[HSE] BaV2O6 (C222): calculated E_g (direct) = 4.40 eV
[HSE] Bi2 Ca1 O6 (P-31m): calculated E_g (direct) = 3.09 eV, calculated SOC-corrected band gap = 2.86 eV, density = 6.96 g/cm^3, energy above the convex hull of competing phases = 36 meV atom⁻¹
[r²SCAN+rVV10] MgIn2Se4 (magnesium indium selenide) (Imma): calculated E_g (direct) = 0.63 eV
[HSE] RbNaLiTlF6 (P21): calculated E_g (direct) = 5.47 eV, calculated SOC-corrected band gap = 5.44 eV
[r²SCAN] CaHfN2 (P63/mmc): calculated E_g (direct) = 1.58 eV
[HSE] Cd3 Sn1 Te5 (P1): calculated E_g (direct) = 1.26 eV
[HSE] InGa5(OH)6F12 (P-3): calculated E_g (direct) = 5.39 eV, calculated SOC-corrected band gap = 5.38 eV
[HSE] Al4 Cs2 I1 Sb3 Te2 (P-4m2): calculated E_g (direct) = 1.69 eV
[HSE] Ga1 S6 Y3 (Cmc21): calculated E_g (direct) = 3.11 eV, calculated SOC-corrected band gap = 3.08 eV [lab value: band gap = 2.88 eV (powder, optical absorption edge)]
[HSE] ZrRuTe (F-43m): calculated E_g (direct) = 1.82 eV, calculated SOC-corrected band gap = 1.78 eV
[HSE] Cd2 Cu1 Ga1 S4 (I-42m): calculated E_g (direct) = 1.90 eV, calculated SOC-corrected band gap = 1.89 eV
[HSE] RaHfS3 (I4/mcm): calculated E_g (direct) = 1.85 eV
[r²SCAN] O16 Sb1 Sc3 Ti5 (C2/m), treated as non-magnetic: calculated E_g (direct) = 2.19 eV
[HSE06+D3] Ag2 Ge1 S4 Sr1 (I-42m): calculated E_g (direct) = 1.81 eV, calculated SOC-corrected band gap = 1.37 eV, density = 4.88 g/cm^3, energy above the convex hull of competing phases = -31 meV atom⁻¹ [lab value: band gap = 1.73 eV (tetragonal Ag2BaGeS4 type, powder, diffuse reflectance), density = 4.688 g/cm³ (tetragonal, calculated from X-ray cell)]
[HSE] Ba4 Hf1 O8 Pd2 (Cmmm): calculated E_g (direct) = 2.27 eV, calculated SOC-corrected band gap = 1.85 eV, density = 6.90 g/cm^3, energy above the convex hull of competing phases = 53 meV atom⁻¹
[HSE] La2HfTe5 (Pnma): calculated E_g (direct) = 0.88 eV, calculated SOC-corrected band gap = 0.62 eV
[HSE] Mo1 Te1 (P63/m): calculated E_g (direct) = 0.38 eV, calculated SOC-corrected band gap = 0.30 eV
[r²SCAN] Cl1 La4 P1 S10 Sc4 (P1): calculated E_g (direct) = 1.58 eV
[HSE] Hf1 O8 Th3 (Pm-3m): calculated E_g (direct) = 5.07 eV, calculated SOC-corrected band gap = 4.64 eV
[HSE] Li3Y4AgSe2S6 (R-3m): calculated E_g (direct) = 2.84 eV, calculated SOC-corrected band gap = 2.54 eV
[HSE] calcite-type sodium nitrate: calculated E_g (direct) = 5.47 eV
[HSE] PbO (lead monoxide) (C2/c): calculated E_g (direct) = 3.33 eV, density = 8.28 g/cm^3, energy above the convex hull of competing phases = 36 meV atom⁻¹ [lab value: PbO (P4/nmm): smallest direct gap = 2.84 eV (300 K, optical absorption); PbO (phase not stated): density = 9.53 g/cm³]
[HSE] Ca4Bi2O (I4/mmm): calculated E_g (direct) = 1.73 eV, calculated SOC-corrected band gap = 0.86 eV
[r²SCAN] CaUO4 (calcium uranate) (Fd-3m): calculated E_g (direct) = 0.21 eV
[HSE] Bi1 O6 Sc1 Ti1 (I4): calculated E_g (direct) = 3.26 eV
[HSE] Ba2 Se1 Si2 (C2/c): calculated E_g (direct) = 1.55 eV, calculated SOC-corrected band gap = 1.50 eV
[HSE] O3 Rb2 Sn2 (R-3m): calculated E_g (direct) = 1.79 eV, calculated SOC-corrected band gap = 1.69 eV, density = 4.57 g/cm^3, energy above the convex hull of competing phases = -57 meV atom⁻¹
[HSE] benitoite-type BaTiSi3O9: calculated E_g (direct) = 5.06 eV, calculated SOC-corrected band gap = 5.04 eV
[HSE] F2 S1 Zn1 (R3): calculated E_g (direct) = 3.93 eV
[HSE] O9 Ti4 Tl2 (C2/m): calculated E_g (direct) = 4.06 eV
[HSE] La3 O7 (C2/m): calculated E_g (direct) = 2.11 eV
[r²SCANh] ordered CdTe0.75S0.25 (Pmm2): calculated E_g (direct) = 1.43 eV, density = 5.55 g/cm^3, energy above the convex hull of competing phases = 25 meV atom⁻¹